Simulation summary

- AgAu5 [Cm]: r2SCAN volume 17.5 Å³/atom
- monoclinic samarium sesquioxide: r2SCAN volume 14.9 Å³/atom; vs experimental value: volume = 14.97 Å³/atom (diffraction)
- KAgZrS3 [P21/m]: r2SCAN volume 23.8 Å³/atom
- orthorhombic yttrium(III) fluoride: r²SCAN0 volume 11.8 Å³/atom; vs experimental value: volume = 11.95 Å³/atom (diffraction)
- NiMnP2O7 [C2]: r²SCAN+U volume 10.9 Å³/atom
- YPb2 [P6/mmm]: r2SCAN volume 29.7 Å³/atom; vs experimental value: YPb2 (Cmcm): volume = 27.77 Å³/atom (diffraction)
- calcium hexaborate (CaB6O10) [P21/c]: r2SCAN volume 10.2 Å³/atom
- ErPt2Si2 [I4/mmm]: r2SCAN volume 16.9 Å³/atom
- Sr3Zn [P4/mmm]: r²SCAN+rVV10 volume 41.1 Å³/atom
- barium hexathiodiphosphate(IV) (Ba2P2S6) [P21/c]: r2SCAN volume 26.4 Å³/atom; vs experimental value: volume = 25.44 Å³/atom (diffraction)
- La4Bi2O9 [P1]: HSE06 volume 19.9 Å³/atom
- Nd5Ge3O [P63/mcm]: r2SCAN volume 24.3 Å³/atom
- FeGa31Sb24As8 [Cm]: r²SCAN+rVV10 volume 26.8 Å³/atom
- CsBiCl4 [C2/c]: r²SCAN+rVV10 volume 35.0 Å³/atom
- Er2GeS [R-3m]: r2SCAN volume 22.6 Å³/atom
- Co11AuGa24 [I4/mmm]: r2SCAN volume 15.0 Å³/atom